Simulation summary

Ba5SnO6, sheet, on the lattice of Pb5SnO6 | HSE06@PBE (remark: doubtful) | E_vac − E_VBM 2.26 eV
CuO2Zn (P-6m2) | MACE-MPA-0 (machine-learned potential) (remark: doubtful: the cell is unstable against strain in DFT) | bulk modulus B0 149 GPa
ordered GaP0.5As0.5 (Cm), (010)-plane biaxial strain: +3.6%, cell clamped out of plane | PBEsol | mean NN distance 2.413 Å | minimum distance from P to its nearest neighbors 2.387 Å | distance from phosphorus to the furthest atom in its first coordination sphere 2.453 Å
ordered Cd0.5Hg0.5Br2, freestanding sheet, in-plane uniaxial ε = +1.6%, ⊥ shortest lattice translation | CHGNet 0.3.0 (machine-learned potential) (remark: doubtful: it relaxed to a cell whose proportions differ from the given one's by over 8%) | elastic strain energy 0.215 meV/atom | uniaxial stress (tension positive) 0.070 N/m
Cd3SSeTe (P3m1), (11-20) biaxial strain, ε = -3% | PBEsol | a-axis length 4.275 Å | lattice parameter c 10.34 Å | mass per unit volume 5.671 g/cm^3 | mean NN distance 2.582 Å | minimum distance from Se to its nearest neighbors 2.593 Å | distance from selenium to the furthest atom in its first coordination sphere 2.633 Å
NbMoAl6 (Cmmm) | PBEsol | bulk modulus B0 140 GPa
CoPt2Rh (C2/m) | r2SCAN | DOS within ~0.2 eV of EF 0.923 states/eV per atom | avg. Fermi velocity vF 3.951 10⁵ m/s | spin polarization near the Fermi level -33.17 % | max. atomic spin moment ms 2.226 μ_B
TiSi (Cmmm), -1.5% biaxial strain in the (001) plane | PBEsol | a-axis length 3.567 Å | b-axis lattice constant 4.051 Å | lattice parameter c 3.835 Å | mass per unit volume 4.552 g/cm^3 | mean NN distance 2.619 Å | minimum distance from Ti to its nearest neighbors 2.619 Å [experimental value: unstrained TiSi (FeB type, Pnma): density = 4.34 g/cm³]
O6Pb2SnZr (P4/mmm) | SevenNet-l3i5 (machine-learned potential) (remark: without LO-TO splitting) | highest optical phonon frequency at Γ 712 1/cm
Ag2BiIPb (P3m1) | rev-vdW-DF2 | formation energy -0.04 eV atom⁻¹
PbSSeZn (P3m1), at a pressure of 1.5 GPa | PBEsol | average volume per atom 26.6 Å³/atom
Mg3P2 (Pn-3m) | SevenNet-0 (machine-learned potential) | average volume per atom 22.1 Å³/atom [experimental value: volume = 20.75 Å³/atom (diffraction)]
RuMoCN (P3m1) | PBEsol | formation energy -0.02 eV atom⁻¹
triiron silicide (Fe3Si) (Fm-3m) | PBE | DOS within ~0.2 eV of EF 0.700 states/eV per atom | avg. Fermi velocity vF 2.833 10⁵ m/s | spin polarization near the Fermi level -20.57 % | max. atomic spin moment ms 2.582 μ_B [experimental value: ordered moment = 2.3 μB (D03, for Fe, B site, approximate, neutron diffraction)]
Ge6HfMn6 (P6/mmm) | r2SCAN | magnetic moment per atom 0.98 μ_B/atom
TaMo3S8 (Imm2), -2.25% biaxial strain in the (010) plane, other dimensions held | LDA | DOS within ~0.4 eV of EF 0.283 states/eV per atom
Cu6NiPt (P4/mmm), (001) biaxial strain, ε = +1.5% | PBE | a-axis length 3.737 Å | lattice parameter c 7.111 Å | mass per unit volume 10.62 g/cm^3 | mean NN distance 2.553 Å | minimum distance from Cu to its nearest neighbors 2.527 Å | distance from copper to the furthest atom in its first coordination sphere 2.642 Å
bcc nickel | RPBE | magnetic moment per atom 0.57 μ_B/atom [experimental value: Ni (bcc, Im-3m): saturation moment per atom = 0.52 μB (film under 3.5 nm thick on GaAs(001))]
LiNaNb2O6 (R3) | LDA | calculated Eg^dir 3.133 eV
L12 GaPt3 | BLYP | average volume per atom 16.4 Å³/atom [experimental value: GaPt3 (P4/mbm): volume = 14.76 Å³/atom (diffraction)]
Be3CsF9Fe (P1) | PBE+U | average volume per atom 14.9 Å³/atom
Al2As4BGa (P-42m), (001) biaxial strain, ε = -1.2% | PBEsol | a-axis length 5.378 Å | lattice parameter c 5.540 Å | mass per unit volume 4.499 g/cm^3 | mean NN distance 2.248 Å | minimum distance from B to its nearest neighbors 2.138 Å | distance from boron to the furthest atom in its first coordination sphere 2.138 Å
Ge2PbSi (Pm), ordered P1 structure with 67% unlike-atom pairs | PET-OMat-S (machine-learned potential) | shear sound speed (polycrystalline) 2.032 km s⁻¹ | elastic Debye temperature θD 224.4 K
diamond-cubic Ge (Fd-3m) | Tersoff (force field) | hardness (Vickers, empirical estimate) 8.766 GPa | longitudinal wave velocity of the polycrystalline aggregate 5.361 km s⁻¹ | shear sound speed (polycrystalline) 3.300 km s⁻¹ | elastic Debye temperature θD 383.3 K [experimental value: Vickers hardness = 780 kgf/mm² (diamond), longitudinal speed of sound = 5.295 km/s (cubic, 0 K), transverse speed of sound = 3.207 km/s (cubic, 0 K), Debye temperature = 370 K (diamond)]
tetragonal perovskite barium titanium oxide | MACE-MPA-0 (machine-learned potential) | average volume per atom 13.4 Å³/atom [experimental value: volume = 12.85 Å³/atom (diffraction)]
GeMg4O8Si (P3m1), uniaxial strain ε = -0.8% along [0001] | HSE06@PBE | calculated Eg^dir 5.968 eV
ordered AlSb0.25As0.75 (P-43m), (001)-plane biaxial strain: +1.5%, cell clamped out of plane | PBE (remark: without LO-TO splitting) | highest optical phonon frequency at Γ 366 1/cm
WMo3Se4Te4 (Pm) | LDA (remark: doubtful: it includes the strain energy of another functional's geometry) | formation energy -0.45 eV atom⁻¹
EuGa6Ni9Y2 (P6/mmm) | PBE+U | a-axis length 9.057 Å | lattice parameter c 3.875 Å
magnesium metatitanate (MgTiO3) (C2/m), (001) biaxial strain, ε = +2% | rigid-ion Morse (force field) | average volume per atom 11.6 Å³/atom [experimental value: unstrained MgTiO3 (R-3): volume = 10.26 Å³/atom (diffraction)]
BN2Sc (Pmm2), at the lattice parameters of GaBN2 | r2SCAN+rVV10 | mean NN distance 1.521 Å | average of the 3 shortest interatomic distances from the Sc site 1.862 Å
F4PbSr (R-3m), at the lattice parameters of BaSrF4 | GW (G0W0@PBE) | calculated Eg^dir 7.346 eV